{"formula": "Be12V", "sg": "I4/mmm", "case": "+0.5% biaxial strain in the (001) plane", "xc": "DFT (PBEsol)", "net magnetic moment [μB per atom]": 0.03}
{"formula": "trigonal Hf2VSnSe8", "sg": "P-3m1, #164", "case": "+4.5% shear strain between [11-20] and [1-100]", "xc": "PBE+D3(BJ)", "net magnetic moment [μB per atom]": 0.09}
{"formula": "SrVF7", "sg": "P21/m", "xc": "r2SCAN meta-GGA", "net magnetic moment [μB per atom]": 0.00}
{"formula": "cubic V4Ni4SnSi3", "sg": "P-43m, #215", "case": "-2.4% uniaxial strain along [111]", "xc": "DFT-LDA", "net magnetic moment [μB per atom]": 0.30}
{"formula": "orthorhombic FePt3Ni2", "sg": "Pmmm, #47", "xc": "DFT (PBEsol)", "net magnetic moment [μB per atom]": 0.92}
{"formula": "orthorhombic HfVO4", "sg": "P21212, #18", "xc": "r2SCAN meta-GGA", "net magnetic moment [μB per atom]": 0.17}
{"formula": "MnWF6", "sg": "R-3", "xc": "PW91", "net magnetic moment [μB per atom]": 0.38}
{"formula": "cubic iron chromium sulfide (FeCr2S4)", "sg": "Fd-3m, #227", "case": "+2.4% uniaxial strain along [110]", "xc": "DFT (PBEsol)", "net magnetic moment [μB per atom]": 0.29, "experimental value": "unstrained FeCr2S4 (normal spinel, Fd-3m): saturation moment per atom = 0.2686 μB (single crystal, 4.2 K, SQUID magnetometry)"}